CsBr2 [I4/mmm], (110)-oriented surface, thickness t = 6.9 Å; HISS+SOC; calculated Eg^dir: 3.644 eV
LaIrRhAs2 [Cmme], phosphorus-for-arsenic substitution (4-fold site), on 1 of 12 sublattice sites; MS1 (remark: doubtful: it includes the strain energy of another functional's geometry); substitution energy E_sub: -0.4 eV
CsCdAs [P4/nmm]; GGA-PBEsol; G_Hill: 14.16 GPa; aggregate Young's modulus Y (VRH): 34.83 GPa; c11: 56.25 GPa; c12: 9.66 GPa; c13: 11.95 GPa; c33: 25.53 GPa
Ba3Au [R-3m]; r²SCAN; heat of formation: -0.4 eV atom⁻¹
Rh3Ni2CuAl6 [C2/m]; r²SCAN+rVV10; density of states within about 0.4 eV of the Fermi energy: 0.428 states/eV per atom
ZnTeMoO6 [P21212]; r²SCAN+rVV10; mean atomic volume: 13 Å^3/atom; vs measured: volume 13.16 Å³/atom (293 K, diffraction)
Nb2Fe3Co [P63/mmc]; r²SCAN+rVV10; density of states within about 0.4 eV of the Fermi energy: 1.024 states/eV per atom; spin polarization ratio near the Fermi energy: 11.69 %; largest single-site spin moment (m_max): 2.637 μ_B
ScNiAlO4 [Imma], neutral O vacancy (2-fold site), 28-atom cell, from the pure elements; GGA-PBEsol (remark: not the ground state); formation energy E_f: 4.9 eV
Sc2InAlN4 [Cmmm], cadmium-for-scandium substitution, on 1 of 8 sublattice sites; revTPSS (remark: doubtful: it includes the strain energy of another functional's geometry); substitution energy E_sub: 6.4 eV
Pt2Sn3 [P63/mmc], copper-for-platinum substitution, Cu doping level: 8.33%; rev-vdW-DF2; density of states within about 0.4 eV of the Fermi energy: 0.340 states/eV per atom
TiNbRu2 [P4/mmm], (110) surface, 4.3 Å film; HSE; work function: 4.4 eV
NbVS5 [P21/m], sheet, 1 layer; vdW-DF2; density of states within about 0.2 eV of the Fermi energy: 0.404 states/eV per atom
ZrAu [P4/nmm], silver-for-gold substitution, on 1 of 16 sublattice sites; GGA-PBEsol; substitution energy E_sub: 0.8 eV
La2Cu3GaGe4 [P-4m2], neutral antisite gallium on the germanium sublattice (site 3 of 3), calculated in a cell of 30 atoms; HSE; density of states within about 0.4 eV of the Fermi energy: 0.218 states/eV per atom
LaPt4Ni [P6/mmm]; r²SCAN; bulk modulus B: 189 GPa
RhTe6I3 [R-3c], nickel-for-rhodium substitution, on 1 of 4 sublattice sites; HSE (remark: doubtful: it includes the strain energy of another functional's geometry); substitution energy E_sub: 1.6 eV
RuCuO4 [Pnc2]; TM; density of states within about 0.4 eV of the Fermi energy: 0.565 states/eV per atom
Sr2Ir4GeSb3 [P-4m2]; r²SCAN (remark: doubtful: the average over energy may be far from the value at the Fermi level itself, and can even change the other way); density of states within about 0.4 eV of the Fermi energy: 0.498 states/eV per atom
Nb3B2 [P4/mbm], manganese-for-niobium substitution (12-fold site), Mn doping level: 8.33%; optB88-vdW; density of states within about 0.4 eV of the Fermi energy: 0.376 states/eV per atom
Hf3Zr4TiN8 [R-3m], boron-for-nitrogen substitution (next to 3 Hf and 3 Zr), on 1 of 16 sublattice sites; r²SCAN; lattice parameter a: 6.424 angstrom; cell length c: 15.78 angstrom; average distance from the dopant site to its 6 nearest neighbors: 2.276 angstrom; volume change per atom: 1.310 %
In2SnO5 [Cmcm]; SG4; effective mass of electrons: 0.20 m₀
TiZr2TaSe8 [C2/m], neutral selenium vacancy (site 4 of 4), pure-element reservoirs, 24-atom supercell; MS-PBEl (remark: doubtful: it includes the strain energy of another functional's geometry); formation energy E_f: 3.0 eV
Pd3CuIn2 [P4/mmm], (110)-oriented surface, thickness t = 9.2 Å; r²SCAN+SOC (remark: doubtful: it includes the strain energy of another functional's geometry); surface formation energy: 1.0 J/m²
TaTi4C5 [I4/m], (001)-oriented surface, thickness t = 6.5 Å; r²SCAN; mean nearest-neighbour distance: 2.127 angstrom; slab thickness d between the centres of the outermost atoms: 4.419 angstrom; shortest interatomic distance d_min: 2.066 angstrom
In2PSb [P21/m], (001)-oriented surface, thickness t = 10.8 Å; WC (remark: doubtful: it includes the strain energy of another functional's geometry); surface formation energy: 0.3 J/m²
Ti4CoPd [P4/mmm]; HSE; density of states within about 0.2 eV of the Fermi energy: 0.511 states/eV per atom; spin polarization ratio near the Fermi energy: 6.72 %; largest single-site spin moment (m_max): 1.628 μ_B
MnFe3Ni [I4mm], (110) surface, 7.9 Å film; HSE (remark: doubtful); work function: 4.7 eV
WRh [Pmma]; rev-vdW-DF2; density of states within about 0.2 eV of the Fermi energy: 0.720 states/eV per atom; ⟨vF⟩: 5.285 10⁵ m/s
Y3CuO [Cmcm], (100)-oriented surface, thickness t = 5.3 Å; GGA-PBEsol; surface formation energy: 1.3 J/m²
Sr2N2F [C2/c]; PET-MAD-S 1.6 (machine-learned potential); G_Hill: 27.48 GPa; aggregate Young's modulus Y (VRH): 70.30 GPa; Poisson's ratio νH in the Hill approximation: 0.279; longitudinal sound velocity vl (polycrystalline): 4.668 km/s; shear sound speed (polycrystalline): 2.585 km/s; elastic Debye temperature θD: 327.5 K
ZrCl2I2 [P2/c], sulfur-for-chlorine substitution, on 1 of 12 sublattice sites; rVV10 (remark: doubtful: the moment doesn't fit the electron count, so bands are partly filled on this k-mesh); net spin magnetisation per cell: 0.527 μ_B; largest single-site spin moment (m_max): 0.126 μ_B
ZnCd3Sn4As6Sb2 [P1]; PET-MAD-S 1.6+D3(BJ) (machine-learned potential); bulk modulus B: 53 GPa